Ge2K2O5 (#9) / DD-r2SCANH with spin-orbit coupling / calculated band gap: 7.12 eV
MgNa2SnTe4 (#121) / HSE06 hybrid DFT / calculated band gap: 1.26 eV
Au4Zr (#87) / r2SCAN meta-GGA / calculated band gap: 0.00 eV
CuCdAlS3 (Cm) / DD-r2SCANH with spin-orbit coupling / calculated band gap: 2.25 eV
fcc In / r2SCAN meta-GGA / calculated band gap: 0.00 eV [experimental value: In (I4/mmm): band gap 0 eV (a metal, no gap)]
Bi6O12W (#148) / HSE06 hybrid DFT / calculated band gap: 3.42 eV
CdCuInSe3 (#122) / HSE06 hybrid DFT / calculated band gap: 0.92 eV
CdHg2S2Se (#44) / r2SCAN+rVV10 / calculated band gap: 0.13 eV